[DFT (r2SCAN)] triclinic Bi4MgO8 (P1): V/N = 15.6 Å^3/atom
[DFT (r2SCAN)] Ti2FeNi (Fm-3m): minimum titanium–iron bond distance d_min = 2.59 Å, minimum titanium–nickel bond distance d_min = 2.59 Å
[hybrid DFT (HSE06)] tetragonal Na2Sm2Ti3O10 (I4/mmm) (remark: 4f levels left out): theoretical E_g^dir = 4.01 eV
[DFT (r2SCAN)] rhombohedral Mn2Co4GaGe (R-3m): bulk modulus B_0 = 203 GPa
[hybrid DFT (HSE06)] trigonal AcGaRuO6 (P-31c): theoretical E_g^dir = 1.55 eV
[DFT (r2SCAN)] monoclinic Zr2PtAu (P2_1/m): V/N = 19.8 Å^3/atom
[r2SCAN+rVV10] monoclinic C8H8CdN6S2 (P2_1/c): electron eff. mass (5° off the (100) normal) = 1.8 m_0, electron mass 5° off the c-axis = 3.2 m_0, electron m* (∥ b) = 5.5 m_0
[r2SCAN+U] triclinic SrCo(PO4)2 (P-1): magnitude of C_Q(Co) = 141 MHz, maximum cobalt nuclear quadrupole resonance (NQR) frequency = 30.0 MHz
[r2SCAN + spin-orbit coupling] tetragonal Hf5Fe4Zn (P4/mmm): magnetocrystalline anisotropy constant = 1.81 MJ/m³, MAE = 0.45 meV per magnetic atom
[DFT (r2SCAN)] tetragonal La2Pt4CuSn3 (P-4m2): magnitude of C_Q(Cu) = 14.0 MHz, maximum copper nuclear quadrupole resonance (NQR) frequency = 6.99 MHz
[r2SCAN shifted to the HSE06 gap] monoclinic Cs2BaCu2H6 (C2/m): theoretical E_onset − E_g = 0.28 eV, direct absorption edge (α = 10 μm⁻¹) = 3.42 eV, direct absorption coefficient at 589 nm = 0.00 per μm, photovoltaic efficiency limit of a 0.5 μm film from direct optical transitions = 10.5 %
[r2SCAN+U] Ba4FeTa10O30 (Imm2): Ba 5p orbital occupancy per atom = 5.9, occupied Ba 5p band centre relative to the VBM = -11.62 eV, Fe 3d orbital occupancy per atom = 6.2, occupied Fe 3d band centre relative to the VBM = -3.37 eV, Ta 5d orbital occupancy per atom = 2.3, occupied Ta 5d band centre relative to the VBM = -4.76 eV
[DFT (r2SCAN)] cubic NiCo4S8 (F-43m): average Bader volume per Ni atom = 12.5 Å^3, average Bader volume per Co atom = 8.9 Å^3, average Bader volume per S atom = 19.2 Å^3
[r2SCAN+U+rVV10] FeAl2Cl8 (C2/m): formation energy relative to the convex hull = 27 meV/atom, density ρ = 2.35 g/cm3
[r2SCAN+rVV10] rhombohedral Rb4PtP2 (R-3m): Rb 4p orbital occupancy per atom = 6.0, occupied Rb 4p band centre relative to the VBM = -12.05 eV, Pt 5d orbital occupancy per atom = 9.0, occupied Pt 5d band centre relative to the VBM = -2.62 eV, P 3p orbital occupancy per atom = 4.3, occupied P 3p band centre relative to the VBM = -1.52 eV
[DFT (r2SCAN)] triclinic LiSrP3O9 (P-1): effective electron mass at 6° to the a direction = 0.50 m_0, conduction-band effective mass at 26° from [1−1−1] = 0.52 m_0, conduction-band effective mass at 21° from [01−1] = 0.61 m_0
[DFT (r2SCAN)] monoclinic Zr4Ti3Co2 (C2/m): energy width ΔE of the hyperbolic window = 0.00 eV, ⟨ε_2^inter⟩ (800–2500 nm) = 48
[DFT (r2SCAN)] tetragonal Ca2MnNi4Ge3 (P-4m2): principal component of the electric field gradient at the calcium site = 0.76 ×10²¹ V/m², electric field gradient asymmetry η at the calcium nucleus = 0.46, magnitude of C_Q(Ca) = 0.748 MHz, maximum calcium nuclear quadrupole resonance (NQR) frequency = 0.157 MHz, principal component of the electric field gradient at the manganese site = 2.84 ×10²¹ V/m², electric field gradient asymmetry η at the manganese nucleus = 0.00
[r2SCAN+rVV10] rhombohedral Cs6SrBr8 (R-3): elastic stiffness C11 = 27.8 GPa, elastic stiffness C12 = 8.7 GPa, elastic stiffness C13 = 8.9 GPa, elastic stiffness C33 = 27.4 GPa, elastic stiffness C44 = 1.7 GPa, elastic stiffness C14 = -0.5 GPa
[DFT (r2SCAN)] rhombohedral Ca4Zn2In (R-3m): V/N = 28.9 Å^3/atom
[DFT (r2SCAN)] Ag5SbS4 (Immm), 121Sb Mössbauer spectrum: Sb isomer shift relative to InSb = -8.26 mm/s, quadrupolar coupling constant at the Sb nucleus = 0.53 mm/s, principal component of the electric field gradient at the antimony site = -1.21 ×10²¹ V/m², electric field gradient asymmetry η at the antimony nucleus = 0.12
[DFT (r2SCAN)] orthorhombic Sr3MgZn3 (Cmcm): Mg magnetic moment = 0.03 μ_B
[r2SCAN+U] NiV2O6·4H2O (C2/c): ⟨q_Bader⟩(Ni) = 1.44 e, ⟨q_Bader⟩(V) = 2.31 e, ⟨q_Bader⟩(O) = -1.11 e, ⟨q_Bader⟩(H) = 0.63 e
[DFT (r2SCAN)] Y4RuBi (C2/c) (remark: metallic, and in good metals electrons carry most of the heat): B/G ratio = 2.94, longitudinal sound velocity = 3.29 km s⁻¹, shear-wave speed c_s = 1.59 km s⁻¹, average sound speed v_avg = 1.79 km s⁻¹, Debye temperature θ_D = 174 K, minimum lattice thermal conductivity = 0.38 W/(m·K)
[r2SCAN+rVV10] Fr3Cu3Sb2 (R-3m): average Bader volume per Fr atom = 42.4 Å^3, average Bader volume per Cu atom = 23.8 Å^3, average Bader volume per Sb atom = 42.0 Å^3
[DFT (r2SCAN)] rhombohedral Be2SiO4 (R-3): elastic stiffness C11 = 334 GPa, elastic stiffness C12 = 141 GPa, elastic stiffness C13 = 91.0 GPa, elastic stiffness C33 = 403 GPa, elastic stiffness C44 = 91.6 GPa, elastic stiffness C14 = 0.3 GPa [measured: C11 341.9 GPa, C12 148 GPa, C13 136 GPa (phenacite, single crystal, 298 K), C33 391 GPa, C44 91.4 GPa (phenacite, single crystal, 298 K)]
[r2SCAN+U] triclinic CrSiF6 (P-1): principal component of the electric field gradient at the chromium site = -8.63 ×10²¹ V/m², electric field gradient asymmetry η at the chromium nucleus = 0.02, magnitude of C_Q(Cr) = 31.3 MHz, maximum chromium nuclear quadrupole resonance (NQR) frequency = 15.7 MHz, principal component of the electric field gradient at the silicon site = -2.85 ×10²¹ V/m², electric field gradient asymmetry η at the silicon nucleus = 0.06
[DFT (r2SCAN)] Sc6As2Te3S (C2/m): L* = 63, a* (CIELAB colour) = 4, yellowness (b*) = 3, C* (CIELAB color) = 4
[DFT (r2SCAN)] K2(O2)F2 (P21/c): O magnetic moment = 0.57 μ_B
[DFT (r2SCAN)] trigonal Y2ScAs3 (P-3m1): absorption cross section per unit volume of a small sphere in water from 400 to 700 nm = 12 μm²/μm³, absorption cross section per unit volume of a small sphere in water from 700 to 1350 nm = 3.8 μm²/μm³
[DFT (r2SCAN)] hexagonal Zr3CuAu2Al3 (P-62m): shear elastic modulus = 70.5 GPa, Young's modulus = 181 GPa, Poisson ratio (ν) = 0.28, density ρ = 8.36 g/cm3, hydrostatic bulk modulus = 140 GPa, universal elastic anisotropy (A_U) = 0.58
[r2SCAN shifted to the HSE06 gap] orthorhombic Ag3PO4 (Pmn2_1): theoretical E_onset − E_g = 0.69 eV, direct absorption edge (α = 10 μm⁻¹) = 4.28 eV, direct absorption coefficient at 589 nm = 0.083 per μm, photovoltaic efficiency limit of a 0.5 μm film from direct optical transitions = 10.5 %